Calculated properties

| Crystal | Space group | Case | Method | Result | experiment |
|---|---|---|---|---|---|
| SnGeSb4Te8 | - | sheet, +1% uniaxial strain along a shortest lattice vector | DFT (PBE) | in-plane strain perpendicular to the loading direction -0.229 % | - |
| Ru3Pt | Pmm2 | - | DFT (PBEsol) | electronic DOS in a window of about ±0.2 eV centered on the Fermi energy 1.069 states/eV per atom; average Fermi velocity 3.873 10⁵ m/s | - |
| β-HfNBr | - | - | PBE+D3(BJ) | theoretical lowest direct band-gap energy E_dir 2.407 eV | - |
| Zr2NbN3 | Immm | - | DFT (PBE) | a 3.211 Å; b-axis lattice constant 4.528 Å; c 9.635 Å; ρ_calc 7.525 g/cm^3; mean nearest-neighbour distance 2.255 Å | - |
| Ti2Ag | I4/mmm | at 1.5 GPa | RPBE | electronic DOS in a window of about ±0.2 eV centered on the Fermi energy 0.722 states/eV per atom; average Fermi velocity 3.196 10⁵ m/s | - |
| Sr3CrN3 | P63/m | - | DFT (PBE) | electronic DOS in a window of about ±0.4 eV centered on the Fermi energy 0.271 states/eV per atom | - |
| IrPd3Si4 | Pm | - | r2SCAN meta-GGA | electronic DOS in a window of about ±0.2 eV centered on the Fermi energy 0.221 states/eV per atom | - |
| AlBP2 | P3m1 | - | optB88-vdW | theoretical band gap 0.00 eV | - |
| Nb2WCrN4 | Pmm2 | - | DFT (PBEsol) | total magnetic moment per atom 0.14 μB per atom | - |
| NiCu2Al | F-43m | - | revPBE | electronic DOS in a window of about ±0.2 eV centered on the Fermi energy 0.422 states/eV per atom; average Fermi velocity 7.828 10⁵ m/s | - |
| MgAl2O4 | R3m | ε_biax = -1.5% in the (0001) plane | PET-MAD-S 1.6 (machine-learned potential) | volume 9.2 Å³ per atom | unstrained MgAl2O4 (Fd-3m): volume 9.42 Å³/atom (diffraction) |
| InCrV2O8 | C2/m | ε_biax = -3% in the (001) plane | DFT (PBEsol) | maximum local spin moment 2.622 Bohr magnetons; E(ε) − E(0) 14.35 meV/atom; mean biaxial stress (tension positive) -5.872 GPa | - |
| CrFeNi2 | Pmmm | ε_biax = -0.8% in the (001) plane | SevenNet-l3i5 (machine-learned potential) | volume 11.0 Å³ per atom | - |
| CaIn2 | P63/mmc | - | DFT-LDA | electronic DOS in a window of about ±0.2 eV centered on the Fermi energy 0.174 states/eV per atom | - |
| PtNi5 | Pmmm | - | DFT (PBE) | a 2.601 Å; b-axis lattice constant 3.537 Å; c 7.703 Å; ρ_calc 11.45 g/cm^3; mean nearest-neighbour distance 2.474 Å | - |
| InGaAlP3 | P3m1 | ε_biax = +1.5% in the (11-20) plane | PBE+D3(BJ) | hole effective mass (harmonic mean over directions) 0.267 mₑ | - |
| Ba2ZrTiO6 | P4/mmm | +2.4% strain applied along the [001] axis | rigid-ion Morse (force field) | E(ε) − E(0) 5.676 meV/atom; uniaxial normal stress (compression negative) 5.287 GPa | - |
| TaVO5 | Pnma | ε_biax = -2.4% in the (001) plane | r2SCAN meta-GGA | effective mass of electrons 0.74 mₑ | - |
| BiOF | Fddd | - | SevenNet-l3i5+D3(BJ) (machine-learned potential) | energy difference ΔE with respect to the P4/nmm phase 21.68 meV/atom | - |
| V3S4Se2 | P-3m1 | +1.5% uniaxial strain along [11-20], other dimensions held | PBE+D2 | theoretical band gap 0.00 eV | - |
| AuCr2FeO4 | C2/m | - | HSE06 hybrid DFT | total magnetic moment per atom 1.13 μB per atom | - |
| TaNbO5 | C2/m | -3.6% strain applied along the [010] axis | DFT (PBEsol) | hole effective mass (harmonic mean over directions) 1.770 mₑ; E(ε) − E(0) 21.82 meV/atom; uniaxial normal stress (compression negative) -10.29 GPa | - |
| Pb3Mn2Ge4O14 | P321 | - | PBE+U | total magnetic moment per atom 0.35 μB per atom | - |
| δ′-NbN | P63/mmc | -1% biaxial strain in the (11-20) plane | PET-OMAD-S (machine-learned potential) | E(ε) − E(0) 3.618 meV/atom; mean biaxial stress (tension positive) -5.563 GPa | - |